formula & symmetry & lab value & theory & formation energy per atom [eV per atom] \\
\hline
AuHfTiO5 & Cmm2, No. 35 & - & r2SCAN+U & -2.69 \\
Sr2AlS3 & P-1 & - & DFT-r2SCAN & -1.90 \\
SrPtS2 & Cmcm, No. 63 & - & DFT-r2SCAN & -1.34 \\
Ag2Ir2O5 & C2/m, No. 12 & - & DFT-r2SCAN & -0.48 \\
La5Sb4P & I4/mmm, No. 139 & - & r2SCAN+rVV10 & -1.25 \\
GeTeS & P21/c, No. 14 & - & r2SCAN+rVV10 & -0.22 \\
CuAu-ordered CuInS2 & P-4m2 & CuInS2 (I-42d): formation enthalpy = -222 kJ/mol, or -0.574 eV per atom (give or take 0.034, from 902 to 1,110 K, by Knudsen-cell mass spectrometry) & DFT-r2SCAN & -0.64 \\
BiCu3O4 & P21/c, No. 14 & - & r2SCAN+rVV10 & -0.84 \\
VO(OH) & Pna21, No. 33 & - & DFT-r2SCAN & -2.04 \\
In2VAsSe6 & P21/m, No. 11 & - & r2SCAN+rVV10 & -0.60 \\
La3Co2C3 & P1, No. 1 & - & DFT-r2SCAN & 0.01 \\
Fe16Al6GeO32 & P1, No. 1 & - & DFT-r2SCAN & -2.03 \\
VWSi2 & Cmme, No. 67 & - & DFT-r2SCAN & -0.33 \\
MgAu2S2 & C222, No. 21 & - & r2SCAN+rVV10 & -0.59 \\
MoSbP & C2/m, No. 12 & - & r2SCAN+rVV10 & -0.05 \\
NaLi3Mo2Tc2O12 & Pn-3, No. 201 & - & r2SCAN+U & -2.01 \\
PtV2Te3 & R-3m, No. 166 & - & r2SCAN+rVV10 & -0.42 \\
Bi2PdHfO6 & P21/c, No. 14 & - & r2SCAN+rVV10 & -1.91 \\
hexagonal Laves phase TaFe2 & - & formation enthalpy = -57.8 kJ/mol & DFT-r2SCAN & -0.08 \\
BaLaO2 & R-3m, No. 166 & - & r2SCAN+rVV10 & -3.02 \\
Hf5Nb3 & Im-3m, No. 229 & - & DFT-r2SCAN & 0.19 \\
Cu2RuO5 & P2/m, No. 10 & - & DFT-r2SCAN & -0.78 \\
ScGaN2 & Pmc21 & - & DFT-r2SCAN & -1.22 \\
Mo2O3 & R-3c & - & DFT-HSE06 & -1.70 \\